Calculated properties

| crystal | symmetry | measured | functional | result |
|---|---|---|---|---|
| tetragonal AuI | P4₂/ncm, No. 138 | bulk modulus = 18.1 GPa (295 K, synchrotron powder XRD in a diamond-anvil cell to 3.3 GPa) | r2SCAN+rVV10 | gap slope with pressure -201 meV/GPa; computed gap slope with log volume 3.58 eV; computed least direct gap slope with log volume 1.61 eV; hydrostatic bulk modulus 17.8 GPa |
| Na4WO5 | P-1 | - | r2SCAN meta-GGA | gap slope with pressure 13.8 meV/GPa; computed gap slope with log volume -0.96 eV; computed least direct gap slope with log volume -0.93 eV; hydrostatic bulk modulus 69.4 GPa |
| rhombohedral Mn₂O₃ | R3̄, No. 148 | Mn2O3 (phase not stated): bulk modulus = 169.1 GPa | r2SCAN+U | gap slope with pressure -3.3 meV/GPa; computed gap slope with log volume 0.57 eV; computed least direct gap slope with log volume 0.59 eV; log moment slope with log volume 0.33; hydrostatic bulk modulus 175 GPa |
| orthorhombic Ba₂BiS₅Sb | Cmc2₁, No. 36 | - | r2SCAN+rVV10 | gap slope with pressure -53.2 meV/GPa; computed gap slope with log volume 2.13 eV; computed least direct gap slope with log volume 4.70 eV; hydrostatic bulk modulus 40.0 GPa |